Simulation summary

Compound & Space group & Functional & Remark & Volume [Å³ per atom] & measured \\
\hline
AuInTe2 & Pccm & r2SCAN+D3(BJ) & - & 32.5 & - \\
LaTl5Te4 & #12 & r²SCAN & - & 38.4 & - \\
Mg2WTeO8 & #3 & r²SCAN & - & 10.9 & - \\
RhAsP & P21 & PET-OMat-S+D3(BJ) (machine-learned potential) & - & 16.0 & - \\
BaIrGeO6 & #149 & r²SCAN & not the ground state & 14.6 & - \\
AgTlS2 & I-42d & PET-MAD-S 1.6 (machine-learned potential) & - & 25.7 & - \\
NbMoCo2Si2 & #31 & HSE06 & - & 12.6 & - \\
CsRbLi2SiO4 & #2 & r²SCAN & - & 14.9 & - \\
NaLiInGaS4 & #82 & HSE06 & - & 23.5 & - \\
Mg2Cd2HgSeTe4 & #8 & HSE06 & - & 33.3 & - \\
Cu2In5GaP4S4 & #121 & r²SCAN & - & 22.7 & - \\
Mg4Hf4Cu3AgIn4 & #215 & GGA-PBEsol & - & 18.6 & - \\
δ-YH2 & #225 & GGA-PBEsol & doubtful & 11.4 & volume 11.71 Å³/atom (diffraction) \\
Ta4Nb & #87 & GGA-PBEsol & - & 17.6 & - \\
Ba2Pb2Ta3NbO12 & #107 & MACE-MPA-0 (machine-learned potential) & - & 14.0 & - \\
Pb5Se3Te2 & #71 & PET-OMat-S (machine-learned potential) & - & 32.2 & - \\
Hf3Pb & #221 & LDA & - & 20.9 & - \\
HgGaTeI & #156 & r2SCAN+D3(BJ) & - & 33.3 & - \\
Cu3HgCo4S8 & #166 & PET-OMat-S (machine-learned potential) & - & 16.8 & - \\
Ti2TaAlIr4Co8 & #42 & GGA-PBEsol & - & 12.2 & - \\
Nb2BAs & #194 & SevenNet-0 (machine-learned potential) & - & 15.3 & - \\
RbI2 & #139 & MACE-MPA-0 (machine-learned potential) & - & 56.6 & - \\
L12 TiIr3 & Pm-3m & optB88-vdW & - & 14.5 & volume 14.21 Å³/atom (diffraction) \\
Ca2Co2BC & #74 & r²SCAN & - & 16.2 & - \\
NpPd2Ge2 & #139 & PET-OMat-S (machine-learned potential) & - & 18.6 & - \\
Pt3Ag2 & I4/mmm & GGA-PBEsol & - & 15.6 & - \\
HfZrMoIr & #216 & GGA-PBEsol & - & 17.2 & - \\
Zn4SSePo2 & #121 & r²SCAN & - & 26.0 & - \\
Ti2Co & #139 & GGA-PBEsol & doubtful: it relaxed to a cell whose proportions differ from the given one's by over 8% & 13.7 & Ti2Co (Fd-3m): volume 12.70 Å³/atom (diffraction) \\
La6RhSn2 & #189 & GGA-PBEsol & - & 29.7 & - \\
IrSiTe & #14 & PET-OMAD-S+D3(BJ) (machine-learned potential) & - & 18.6 & - \\
Rb2SrZn2Se3S & #8 & MACE-MPA-0 (machine-learned potential) & - & 30.0 & - \\